Calculated properties

tetragonal Mo3B2 (space group P4/mbm), point defect Ga_{B}, substitution level 1/12; r2SCAN meta-GGA; a-axis length: 6.073 Å; c lattice constant: 3.167 Å; average distance from the dopant atom to the nearest neighboring atom: 2.136 Å; relative change in volume per atom: 2.820 %
triclinic NbW3S2Se6 (space group P1); PBE+D3(BJ); a-axis length: 3.284 Å; b-axis length: 5.685 Å; c lattice constant: 12.95 Å
tetragonal tungsten(VI) oxide (space group P-421m), point defect F_{O} (next to 1 W), F doping level: 4.17%; DFT (PBEsol); a-axis length: 7.531 Å; c lattice constant: 3.916 Å; average distance from the dopant atom to the nearest neighboring atom: 1.991 Å; relative change in volume per atom: -0.101 %
24R-silicon carbide, point defect Al_{Si} (site 8 of 8), Al doping level: 12.5%; DFT (PBEsol); a-axis length: 3.083 Å; c lattice constant: 61.46 Å; ⟨d⟩ from the doped site to its 4 NNs: 1.994 Å; relative change in volume per atom: 2.012 %
NaAg2 (space group Fd-3m); DFT (PBE); a-axis length: 8.020 Å; vs experiment: a = 7.943 Å (powder X-ray diffraction)
orthorhombic FeNiB (space group Amm2), point defect Cu_{Ni} (site 2 of 3), substitution level 1/8; DFT (PBE); a-axis length: 4.231 Å; b-axis length: 7.135 Å; c lattice constant: 7.122 Å; ⟨d⟩ from the doped site to its 15 NNs: 2.496 Å; relative change in volume per atom: 0.547 %
MgFeClI3, sheet; r2SCAN meta-GGA; a-axis length: 3.968 Å; b-axis length: 6.966 Å; mean nearest-neighbour (NN) spacing: 2.698 Å; thickness between the outermost atoms: 3.379 Å; average distance between I and its 3 nearest neighbours: 2.866 Å
rhombohedral BiAsSeTe2 (space group R3m); PBE+D3(BJ); a-axis length: 4.119 Å; c lattice constant: 28.82 Å; D_calc: 7.272 g/cm3; mean nearest-neighbour (NN) spacing: 2.918 Å; mean interlayer distance: 9.605 Å
TiSi (space group Cmmm); DFT (PBE); a-axis length: 3.641 Å; b-axis length: 4.220 Å; c lattice constant: 3.802 Å
orthorhombic ordered Zr0.2Ti0.8N (space group Immm), point defect Bi_{Ti} (site 1 of 2), Bi doping level: 25%; DFT (PBE); a-axis length: 3.144 Å; b-axis length: 4.532 Å; c lattice constant: 16.32 Å; ⟨d⟩ from the doped site to its 6 NNs: 2.401 Å; relative change in volume per atom: 14.48 %
trigonal ordered WS1.75Se0.25 (space group P3m1), point defect Fe_{W} (site 1 of 4), substitution level 1/16; PBE+D3(BJ); a-axis length: 3.170 Å; c lattice constant: 24.38 Å; ⟨d⟩ from the doped site to its 6 NNs: 2.336 Å; relative change in volume per atom: -0.229 %
Cd3HgTe4 (space group R3m); DFT (PBE); a-axis length: 4.697 Å; c lattice constant: 45.94 Å
orthorhombic Li3Ag3Sn2 (space group Pmm2), ε_biaxial = -1%, strain plane (001) in the ordered-cell basis; DFT (PBEsol); a-axis length: 4.649 Å; b-axis length: 5.908 Å; c lattice constant: 5.010 Å
BaSrTi2O6 (space group Cm), Ca substituting for Ba, 1 in 4; DFT (PBEsol); a-axis length: 5.519 Å; b-axis length: 5.519 Å; c lattice constant: 7.948 Å; ⟨d⟩ from the doped site to its 12 NNs: 2.785 Å; relative change in volume per atom: -1.023 %
rhombohedral Al2NP (space group R3m); r2SCAN meta-GGA; a-axis length: 3.458 Å; c lattice constant: 17.35 Å
cadmium selenide, (110)-cut slab, around 8 Å in thickness; DFT (PBEsol); a-axis length: 3.985 Å; b-axis length: 5.636 Å; mean nearest-neighbour (NN) spacing: 2.650 Å; thickness between the outermost atoms: 6.193 Å
rhombohedral MgScGaO4 (space group R3m); DFT (PBE); a-axis length: 3.333 Å; c lattice constant: 25.33 Å
2H-indium monoselenide (space group P63/mmc), point defect Cd_{In}, -4.5% (0001) epitaxial strain, dopant fraction 1/16; PBE+D3(BJ); a-axis length: 3.852 Å; c lattice constant: 16.97 Å; ⟨d⟩ from the doped site to its 4 NNs: 2.649 Å; relative change in volume per atom: -1.909 %
tetragonal ordered In0.8Al0.2P (space group I-4); DFT (PBE); a-axis length: 9.267 Å; c lattice constant: 5.866 Å; D_calc: 4.226 g/cm3; mean nearest-neighbour (NN) spacing: 2.481 Å; minimum atomic pair distance r_min: 2.395 Å
δ-MoN (space group P63mc), Se substituting for N (site 2 of 2), 12.5% Se; DFT (PBEsol); a-axis length: 5.835 Å; c lattice constant: 5.788 Å; ⟨d⟩ from the doped site to its 6 NNs: 2.391 Å; relative change in volume per atom: 8.774 %
tetragonal FeCoNi (space group I4mm), point defect Al_{Co}, substitution level 1/9; DFT (PBEsol); a-axis length: 2.459 Å; c lattice constant: 10.64 Å; ⟨d⟩ from the doped site to its 12 NNs: 2.503 Å; relative change in volume per atom: 0.469 %
SiGe3 (space group P3m1); DFT (PBEsol); a-axis length: 3.951 Å; c lattice constant: 19.52 Å
orthorhombic W2MoN3 (space group Amm2), biaxial ε_∥ = +1% in (001) ∥ {10-10}_hex of the parent lattice; DFT (PBEsol); a-axis length: 2.890 Å; b-axis length: 2.875 Å; c lattice constant: 14.70 Å
MgAuGa (space group P-62m), In substituting for Au (next to 6 Ga and 3 Mg), 16.7% In; DFT (PBEsol); a-axis length: 7.336 Å; c lattice constant: 3.511 Å; ⟨d⟩ from the doped site to its 9 NNs: 2.859 Å; relative change in volume per atom: 4.462 %
tetragonal LiPd2Tl (space group I4/mmm), point defect Pb_{Tl}, substitution level 1/8; DFT (PBE); a-axis length: 4.184 Å; c lattice constant: 7.615 Å; ⟨d⟩ from the doped site to its 12 NNs: 2.879 Å; relative change in volume per atom: 0.207 %
trigonal GeSi4C (space group P3m1); DFT (PBEsol); a-axis length: 3.606 Å; c lattice constant: 9.122 Å; D_calc: 3.184 g/cm3; mean nearest-neighbour (NN) spacing: 2.173 Å; minimum atomic pair distance r_min: 2.019 Å
hexagonal boron nitride (space group P-6m2), point defect O_{N} (site 1 of 2), substitution level 1/18; rev-vdW-DF2; a-axis length: 2.511 Å; c lattice constant: 6.405 Å; ⟨d⟩ from the doped site to its 3 NNs: 1.498 Å; relative change in volume per atom: -1.076 %
rhombohedral TaNb3C3 (space group R3m); DFT (PBE); a-axis length: 3.140 Å; c lattice constant: 30.75 Å
tetragonal TiVO4 (space group I-4m2); DFT (PBEsol); a-axis length: 3.743 Å; c lattice constant: 9.364 Å; D_calc: 4.122 g/cm3; mean nearest-neighbour (NN) spacing: 1.909 Å; average distance between Ti and its 6 nearest neighbours: 1.946 Å
tetragonal HfTi2N3 (space group I4/mmm), point defect O_{N} (next to 4 Hf and 2 Ti), substitution level 1/15; r2SCAN meta-GGA; a-axis length: 3.076 Å; c lattice constant: 13.12 Å; ⟨d⟩ from the doped site to its 6 NNs: 2.272 Å; relative change in volume per atom: 0.167 %
β-tin (space group I41/amd); DFT (PBEsol); a-axis length: 5.822 Å; c lattice constant: 3.161 Å; D_calc: 7.357 g/cm3; mean nearest-neighbour (NN) spacing: 3.017 Å; average distance between Sn and its 6 nearest neighbours: 3.065 Å; vs experiment: a = 5.831, c = 3.182 Å (white tin, tetragonal), density 7.3 g/cm³ (white tin (β, body-centred tetragonal))
hexagonal MgAu2Al (space group P63/mmc); DFT (PBE); a-axis length: 4.413 Å; c lattice constant: 8.713 Å